Simulation summary

Au2SrGeO4 [I222, No. 23] by PBEsol → mean atomic volume 16.0 Å^3/atom
ordered CuBSTe0.5Se0.5 [C2, No. 5] by HSE06 → mean atomic volume 16.6 Å^3/atom
Hg5ZnSe5Te [P3], +1% biaxial strain in the (0001) plane by OFR2 → mean atomic volume 29.1 Å^3/atom
ordered CuGa0.5Al0.5O2 [P-3m1, No. 164], +1.6% biaxial strain in the (0001) plane by optB88-vdW → mean atomic volume 11.0 Å^3/atom
CoCdSe2 [P-4m2, No. 115] by optB88-vdW (remark: not the ground state) → mean atomic volume 24.2 Å^3/atom
AuNiPd6 [P4/mmm, No. 123], spins alternating (110) planes by PBEsol → mean atomic volume 14.4 Å^3/atom
cubic perovskite GaLaO3 by HSE06+D3 → mean atomic volume 11.5 Å^3/atom; vs experiment: GaLaO3 (Pnma): volume 11.78 Å³/atom (diffraction)
NbPbNO2 [P4/mmm, No. 123], at 12 GPa by MACE-MPA-0 (machine-learned potential) → mean atomic volume 13.2 Å^3/atom